Computed values

Formula; Symmetry; System; Functional; Remark; Result; measured
ordered YSc0.5In0.5N2; Cm, monoclinic; -; PBEsol; -; bulk modulus B0 175 GPa; -
SnWS2Se2; -; nanosheet; PBE; -; E_f -0.27 eV per atom; -
Ru9Nb2Ta; Cmmm, orthorhombic; under biaxial strain of -0.8% in the (100) plane; PBEsol; -; "density of states within about 0.4 eV of the Fermi energy 1.097 states/eV per atom; energy difference ΔE with respect to the unstrained lattice 3.664 meV per atom; average in-plane stress (tensile positive) -4.771 GPa"; -
ScKO2; R-3m, rhombohedral; uniaxially strained by +3% along [1-100]; LDA; -; lowest optical phonon frequency at Γ (imaginary shown as negative) 134.2 cm⁻¹; -
ordered Ga0.5Al0.5N; P3m1, trigonal; ordered P3m1 structure with 50% unlike-atom pairs; PBEsol; -; volume per atom 10.9 Å³/atom; -
ordered Cd0.5Mg0.5S0.5Se0.5; P3m1, trigonal; -; PBE; -; "polycrystalline shear modulus in the Voigt-Reuss-Hill approximation 16.59 GPa; E_Hill 44.73 GPa; C11 72.83 GPa; C12 40.46 GPa; C13 33.64 GPa"; -
ordered Zr0.25Ti0.75O2; P-4m2, tetragonal; -; PBE; -; conduction-band effective mass 0.69 m_0; -
RuNb; Cmmm, orthorhombic; -; PBE+rVV10L; doubtful: it includes the strain energy of another functional's geometry; E_f -0.02 eV per atom; -
Mo3VTe2S6; Pm, monoclinic; uniaxially strained by -0.8% along [100]; r²SCAN+D3(BJ); -; "a 5.902 Å; unit cell dimension b 3.225 Å; c 12.71 Å; D_calc 5.493 g/cm3; mean distance to the closest neighbouring atom 2.434 Å; min. S–1NN distance 2.320 Å"; -
orthorhombic GeS; -; -; HSE06@PBE; -; calculated lowest direct band-gap energy E_dir 1.771 eV; smallest direct gap = 1.6 eV (single crystal, room-temperature absorption)
Zn2MgO3; Cmc2_1, orthorhombic; uniaxially strained by -1.6% along [010]; HSE06@PBE; -; calculated lowest direct band-gap energy E_dir 3.113 eV; Zn2MgO3 (alloy, P63mc): band gap = 3.99 eV (film, optical transmission)
NiPt2Co; Cmmm, orthorhombic; -; PET-OMat-S (machine-learned potential); not the ground state; "polycrystalline shear modulus in the Voigt-Reuss-Hill approximation 93.64 GPa; E_Hill 239.7 GPa; highest zone-center phonon frequency of the computed cell 244.0 cm⁻¹"; -
ordered In0.25Ga0.75Se; P3m1, trigonal; -; PBE+D3(BJ); -; calculated band gap Eg 0.55 eV; -
CoSc3B4; Immm, orthorhombic; -; PBE; -; volume per atom 13.1 Å³/atom; -
ordered Cd0.25Zn0.75Te; Cm, monoclinic; under biaxial strain of -2.25% in the (001) plane; PBEsol; -; "directionally averaged hole effective mass (harmonic mean) 0.182 m_0; energy difference ΔE with respect to the unstrained lattice 7.201 meV per atom; average in-plane stress (tensile positive) -1.695 GPa"; -
Zn3SSeTe; P3m1; -; PBEsol; -; "a 4.024 Å; c 9.866 Å; D_calc 5.218 g/cm3; mean distance to the closest neighbouring atom 2.408 Å"; -
Sc2InN3; Immm, orthorhombic; external pressure of 6 GPa; revPBE; -; calculated lowest direct band-gap energy E_dir 1.701 eV; -
WTiN2; P4/mmm, tetragonal; keeping the TiNbN2 lattice; PBE; doubtful; avg. Fermi velocity vF 6.144 10⁵ m/s; -
epsilon-SnAg3; Pmmn, orthorhombic; under biaxial strain of +4.5% in the (010) plane; PBEsol; -; volume per atom 19.1 Å³/atom; unstrained SnAg3 (Pmmn): volume = 18.49 Å³/atom (diffraction)
AlIn2GaN4; Cm; -; PBE; -; volume per atom 13.5 Å³/atom; -
Al3Co; P4/mmm, tetragonal; -; EAM (force field); -; volume per atom 15.2 Å³/atom; -
Mo3TaS5Se3; Pm, monoclinic; uniaxially strained by +1.5% along [001]; PBE+D3(BJ); -; "maximum first-shell bond length around sulfur 2.439 Å; mean lateral strain ε_lat -0.062 %"; -
fcc Ti; -; -; PBEsol; -; "density of states within about 0.2 eV of the Fermi energy 1.654 states/eV per atom; avg. Fermi velocity vF 3.579 10⁵ m/s; polycrystalline shear modulus in the Voigt-Reuss-Hill approximation 35.38 GPa; E_Hill 96.42 GPa; C11 139.0 GPa; C12 105.9 GPa"; Ti (P63/mmc): shear modulus = 43.8 GPa (293 K, isotropic aggregate), Young's modulus = 103 GPa
InTe; P63/mmc; -3.6% biaxial strain in the (0001) plane, other dimensions held; r²SCAN+rVV10; -; calculated lowest direct band-gap energy E_dir 1.286 eV; InTe (P63/mmc): band gap = 2.1 eV (film, 1 layer, scanning tunnelling spectroscopy)